crystal	symmetry	case	theory	remark	result	experimental value
Ni5Co2Sn	I4/mmm	at 10 GPa	DFT-HSE06	-	magnetic moment 0.87 μB per atom	-
Al1 K1 Se2	I4/mcm	biaxially strained by -2.4% in the (001) plane	PBEsol+D3(BJ)	-	volume 22.7 Å³ per atom	-
Ba5 O14 V5	P-3m1	biaxially strained by +1.5% in the (0001) plane	DFT-r2SCAN	-	magnetic moment 0.29 μB per atom	-
Sc5CuSe6S2	R3m	+1% biaxial strain in the (0001) plane, other dimensions held	DFT-HSE06	-	theoretical band gap 2.01 eV	-
Ag8 In3 Sn1	R3m	-	HSE03	-	volume 20.6 Å³ per atom	-
Co4 Ni1 Pt1	Pmm2	-	SevenNet-0 (machine-learned potential)	without LO-TO splitting	highest zone-center phonon 242 cm⁻¹	-
C1 Hf1 Mn1	P-62m	-	DFT-PBEsol	-	density of states within about 0.2 eV of the Fermi level 0.521 states/eV per atom	-
Ga1 Na1 S2	I-42d	-	PET-OMat-S (machine-learned potential)	-	shear modulus (Hill average) 13.65 GPa; Young's modulus (Hill average) 36.24 GPa; elastic constant C11 70.80 GPa; elastic constant C12 26.48 GPa; elastic constant C13 31.13 GPa; elastic constant C33 31.01 GPa	-
HfNbLiCuSn4	Pmm2	-	DFT-r2SCAN	-	formation energy -0.17 eV per atom	-
Se2 Ta1 Zr1	P6₃/mmc	-	HISS	without LO-TO splitting	highest zone-center phonon 305 cm⁻¹	-
ZrCrN2	P-6	-	PET-OMat-S (machine-learned potential)	-	formation energy -0.89 eV per atom	-
Na2 Se2 Sr1	P-3m1	biaxially strained by +2% in the (11-20) plane	mTASK	doubtful	electron effective mass 0.69 electron masses	-
C₁₀H₈Br₂Fe	P2₁	1 GPa	r2SCAN+D3(BJ)	without LO-TO splitting	highest zone-center phonon 3260 cm⁻¹	C10H8Br2Fe (P21) at ambient pressure: highest zone-centre phonon 3110 cm⁻¹ (powder, 295 K, FTIR in KBr pellet)
Mo4GaC2P	P-6m2	-	PET-OMat-S (machine-learned potential)	-	lowest optical phonon at the zone centre (negative if imaginary) 82.46 cm⁻¹	-
Al1 Ga7 Se7 Te1	P3m1	-	PBEsol+D3(BJ)	-	electron effective mass 0.13 electron masses	-
C₂₆H₈Br₂F₁₄N₂O₄	P-1	2 GPa	HSE06+D3	-	volume 10.4 Å³ per atom	C26H8Br2F14N2O4 (P-1) at ambient pressure: volume 11.57 Å³/atom (100 K, diffraction)